Simulation summary

Al3P2Sb (space group I-4m2), +2% uniaxial strain along [001] by GLLB-SC -> calculated minimum direct band gap 2.011 eV
KSrSb (space group P4/nmm) by HSE06 hybrid DFT -> calculated minimum direct band gap 1.846 eV, median optical excitation energy 3.873 eV
CsInSe (space group C2/m) by TPSSh -> calculated minimum direct band gap 1.903 eV
Na$_{2}$HgTe$_{2}$ (space group I4/mmm) by HSE06 hybrid DFT -> calculated minimum direct band gap 2.057 eV
SrMg$_{5}$As$_{4}$ (space group P$\bar{3}$m1), constrained to the SrMg$_{5}$P$_{4}$ lattice by rMS-RPBEl -> calculated minimum direct band gap 1.844 eV
K$_{2}$LiSb (space group R3m) by revPBE0 -> calculated minimum direct band gap 1.931 eV
ordered Ga$_{0.5}$Al$_{0.5}$N (space group P4/nmm), shear strain of +1.5% between the [110] and [001] directions by HSE06 hybrid DFT -> calculated minimum direct band gap 3.596 eV
wurtzite CdO by HISS -> calculated minimum direct band gap 1.881 eV [lab value: CdO (Fm-3m): smallest direct gap = 2.28 eV (100 K, thermoreflectance)]
Au$_{3}$NbSe$_{2}$Te$_{2}$ (space group Cmm2) by rSCAN -> calculated minimum direct band gap 1.423 eV
Y2AlInO6 (space group Cm), -3% biaxial strain in the (100) plane, other dimensions held by N12-SX -> calculated minimum direct band gap 5.058 eV
Be$_{3}$ZnSe$_{4}$ (space group P$\bar{4}$3m), under 8 GPa pressure by DFT (PBEsol) -> calculated minimum direct band gap 2.376 eV
Sb$_{2}$S$_{3}$ (space group P2$_{1}$/c), biaxially strained by -0.8% in the (010) plane by HSE06+D3(BJ) -> calculated minimum direct band gap 2.291 eV [lab value: unstrained Sb2S3 (Pnma): smallest direct gap = 1.72 eV (single crystal, optical absorption)]
chalcopyrite ZnSiP$_{2}$ (space group I$\bar{4}$2d), under 5 GPa pressure by mBJ -> calculated minimum direct band gap 1.932 eV [lab value: ZnSiP2 (chalcopyrite, I-42d) at ambient pressure: smallest direct gap = 2.98 eV (A transition, pseudodirect material)]
SnGe3S4 (space group Pm), on the lattice of SnGe3Se4 by HSE06 hybrid DFT -> calculated minimum direct band gap 2.102 eV [lab value: Ge0.75Sn0.25S (Pnma): smallest direct gap = 1.43 eV (nanostructure, diffuse reflectance)]
ordered Cd$_{0.5}$Hg$_{0.5}$S (space group C2) by HSE06 hybrid DFT -> calculated minimum direct band gap 1.717 eV
HfSn$_{2}$SSe$_{5}$ (space group P3m1) by PBEsol+SOC -> calculated minimum direct band gap 0.889 eV
NaClF (space group I4/mmm) by HSE06 hybrid DFT -> calculated minimum direct band gap 3.857 eV
Li$_{2}$MgSnSe$_{2}$Te$_{2}$ (space group C2) by HSE06 hybrid DFT -> calculated minimum direct band gap 2.121 eV, hole effective mass (harmonic mean over directions) 0.664 m0
ordered CuIn$_{0.5}$Al$_{0.5}$S$_{2}$ (space group I$\bar{4}$2m), -4.5% [001] uniaxial strain, lateral dimensions fixed by DFT (PBEsol) -> calculated minimum direct band gap 0.660 eV
Cs$_{2}$GeClBr$_{5}$ (space group I4mm) by HSE06 hybrid DFT -> calculated minimum direct band gap 2.266 eV
AgZnAsS$_{4}$ (space group I$\bar{4}$) by DD-RSH-CAM -> calculated minimum direct band gap 3.224 eV
ordered Mg$_{0.2}$Zn$_{0.8}$Se$_{0.4}$Te$_{0.6}$ (space group I$\bar{4}$m2), under uniaxial strain of -1.2% in the [001] direction by HSE06 hybrid DFT -> calculated minimum direct band gap 2.122 eV, total energy per atom referenced to zero strain 0.476 meV per atom, σ (uniaxial, tension positive) -0.459 GPa
beta-PbO, biaxially strained by -0.5% in the (100) plane by GLLB-SC -> calculated minimum direct band gap 4.075 eV [lab value: unstrained PbO (P4/nmm): smallest direct gap = 2.84 eV (300 K, optical absorption)]
SnSi5 (space group P3m1), +3% biaxial strain in the (0001) plane by SCAN -> calculated minimum direct band gap 0.480 eV